DFT results

ZrMoN2 (P312); optB88-vdW; enthalpy of formation -1.11 eV atom⁻¹
LaNi2P2 (I4/mmm); DFT-HSE06 (remark: without LO-TO splitting); highest phonon wavenumber at q = 0 (without LO–TO splitting) 318 cm^-1
Hf2WGa3 (R-3m), on the lattice of Hf2WAl3; r2SCAN+SOC; electronic DOS in a window of about ±0.2 eV centered on the Fermi energy 0.471 states/eV per atom
BeCdSe2 (P-4m2); r2SCAN+D4; enthalpy of formation -0.77 eV atom⁻¹
Y2PdAg (Fm-3m); HSEsol; V/N 22.0 Å³ per atom
KCd2InSe4 (I-42m); DFT-PBEsol (remark: without LO-TO splitting); highest phonon wavenumber at q = 0 (without LO–TO splitting) 212 cm^-1
CdZn2Se3 (Imm2), at 2 GPa; DFT-HSE06; theoretical energy band gap 2.09 eV
MgCd2BeS4 (Pm); DFT-PBEsol; V/N 21.2 Å³ per atom
Mg2TaPt3 (P4/mmm); DFT-HSE06; theoretical energy band gap 0.00 eV
GaAlBiSb (Cc); DFT (LDA) (remark: doubtful: it includes the strain energy of another functional's geometry); enthalpy of formation -0.04 eV atom⁻¹
In4Al3NP6 (R3m); DFT-PBEsol; V/N 21.7 Å³ per atom
rock-salt cadmium sulfide (Fm-3m), -0.5% uniaxial strain along [111]; DFT-PBEsol; E_strain 0.146 meV/atom; stress along the uniaxial loading direction (positive for tension) -0.449 GPa
Ta2Al5Co (Cmmm); PET-OMat-S (machine-learned potential) (remark: not the ground state); polycrystalline shear modulus in the Voigt-Reuss-Hill approximation 69.74 GPa; Young's modulus (Voigt–Reuss–Hill average) 177.5 GPa; highest phonon frequency at q = 0 for the cell used in the calculation 369.9 cm^-1; mixing energy relative to TaAl3 and TaCo3 in the I4/mmm structure 108.2 meV/atom; VRH Poisson's ratio 0.273; longitudinal wave velocity of the polycrystalline aggregate 5.469 km s⁻¹
BaSrW2O8 (I-4m2); r2SCAN-L (remark: doubtful); directionally averaged hole effective mass (harmonic mean) 2.655 m_e
AgMg4Zn (Cmmm); DFT-r2SCAN; V/N 19.3 Å³ per atom
Cd4Cl3FAt4 (I-42m); PET-MAD-S 1.6+D3(BJ) (machine-learned potential); lowest ω_opt(Γ) (< 0 if imaginary) -72.56 cm^-1
MgZr2Zn (P4mm); r2SCAN+SOC; enthalpy of formation -0.12 eV atom⁻¹
SnGe4Pb7 (P3m1); HISS; V/N 28.0 Å³ per atom
CsHO (Cmc2_1), +3% biaxial strain in the (001) plane; DFT-HSE06; theoretical energy band gap 5.07 eV
KBa2BiO (P4/mmm); mTASK; directionally averaged hole effective mass (harmonic mean) 0.301 m_e
LaPtSi (I41md), -1% biaxial strain in the (001) plane; SCAN+rVV10; V/N 21.5 Å³ per atom
CoPtNiAl3 (P4mm); DFT (LDA); V/N 12.1 Å³ per atom
CuAuTe2 (P3m1); DFT-HSE06 (remark: without LO-TO splitting); highest phonon wavenumber at q = 0 (without LO–TO splitting) 175 cm^-1
Y2Sc6N (Fm-3m); WC (remark: doubtful: it includes the strain energy of another functional's geometry); enthalpy of formation -0.34 eV atom⁻¹
Nb7Au (P4/mmm); MACE-MPA-0 (machine-learned potential); enthalpy of formation -0.06 eV atom⁻¹
ZnPbF6 (R-3); optPBE-vdW; V/N 14.2 Å³ per atom [experimental value: volume 13.86 Å³/atom (diffraction)]
Cd2HgSeTe2 (Cm), +2.25% shear strain between [001] and [010]; DFT (LDA); E_strain 1.028 meV/atom; τ 0.477 GPa
copper(I) tetracyanoborate (P-43m), +1.2% biaxial strain in the (111) plane; r2SCAN+D3(BJ); E_strain 0.721 meV/atom; half-trace of the in-plane stress tensor (compression negative) 0.647 GPa
HfTaRh6 (P4/mmm); DFT-PBEsol; resistivity ρ at 300 K 8.6 micro-ohm cm
In3Al2SbTe6 (C2/m); SevenNet-0 (machine-learned potential); speed of sound (shear waves, polycrystal) 1.615 km s⁻¹; θD from elastic constants 171.0 K
NbRuSi (P4/nmm); rMS-RPBEl; enthalpy of formation -0.55 eV atom⁻¹
Hf4Nb4InGa (Cmmm); DFT-r2SCAN; V/N 19.6 Å³ per atom